DFT results

With r2SCANh, we obtain for neutral antisite aluminum on the gallium sublattice in GaAl₂N₃ [No. 129] (48-atom cell) a calculated largest spacing between adjacent energy levels near the Fermi level of 3.832 eV and a calculated gap between the highest occupied and lowest unoccupied levels of 3.832 eV. Measurements on GaAl2N3 (alloy, P63mc) find a band gap of 4.87 eV (film, optical transmittance and reflectance). Calculations on a (010) film of SrWO4 (about 12 Å thick (on the ordered crystal's own axes), with S for the outermost O) with DFT-HSE06 yield an electron affinity of 4.05 eV. Calculations on Sc2Mn2PbSi [Imma] with r2SCAN+rVV10 yield an average DOS within approximately ±0.4 eV of the Fermi level of 0.560 states/eV per atom, a spin polarization around the Fermi energy of -31.04 %, a largest single-site spin moment (m_max) of 3.916 μ_B and an E_mix (ref. ScMnPb and ScMnSi, both P4/nmm) of 72.28 meV atom⁻¹. With r2SCAN+D3(BJ), we obtain for a neutral calcium vacancy defect in CaCuAs [No. 187] (24-atom cell) an average DOS within approximately ±0.4 eV of the Fermi level of 0.251 states/eV per atom.